DFT results

[PBEsol] KSSeTi [Pmm2, orthorhombic]: density of states N(E) averaged over approximately EF ± 0.2 eV = 0.663 states/eV per atom, mean Fermi velocity ⟨vF⟩ = 1.290 10⁵ m/s, spin polarization around the Fermi energy = 78.19 %, maximum local spin moment = 0.695 μB
[AM05] Sc5AlN6 [P31m]: direction-averaged hole mass mh (harmonic mean) = 0.373 mₑ
[LDA] HgZnS2 [R3m], +1% biaxial strain in the (0001) plane (remark: without LO-TO splitting): top zone-centre optical mode = 337 cm⁻¹
[GW (G0W0 from PBE)] hafnium zirconate [P-4m2, tetragonal], -0.75% (001) biaxial strain: theoretical bandgap energy = 5.93 eV
[HSE06@PBE] GaInN2 [P3m1, trigonal]: theoretical bandgap energy = 1.35 eV [experiment: In0.5Ga0.5N (alloy, wurtzite, P63mc): band gap = 1.75 eV (film, 295 K, optical absorption)]
[SCAN] CaFeO2 [P4/mmm]: density of states N(E) averaged over approximately EF ± 0.2 eV = 0.310 states/eV per atom, mean Fermi velocity ⟨vF⟩ = 4.039 10⁵ m/s, spin polarization around the Fermi energy = -65.72 %, maximum local spin moment = 3.251 μB
[r²SCAN] CdCl6Pb2 [P3m1, trigonal] (remark: doubtful: it includes the strain energy of another functional's geometry): formation enthalpy = -1.31 eV per atom
[MACE-MPA-0 (machine-learned potential)] Co4GeSi3 [R3, rhombohedral], uniaxial ε_[1-100] = +2%, ε⊥ = 0: E_strained − E_unstrained = 5.111 meV/atom, uniaxial tensile stress (negative in compression) = 7.099 GPa
[PBEsol] La2ScTiO6 [P4/mmm]: theoretical bandgap energy = 0.00 eV
[r²SCAN] F9FeMg2Rb3 [P63/mmc, hexagonal]: maximum local spin moment = 3.710 μB
[r²SCAN] Hf2TiN2 [R3m] (remark: doubtful: the average over energy may be far from the value at the Fermi level itself, and can even change the other way): density of states N(E) averaged over approximately EF ± 0.2 eV = 0.299 states/eV per atom
[PBEsol] MnZn3 [Pm-3m, cubic] (remark: not the ground state): frequency of the lowest Γ-point optical mode (negative values denote imaginary frequencies) = 155.4 cm⁻¹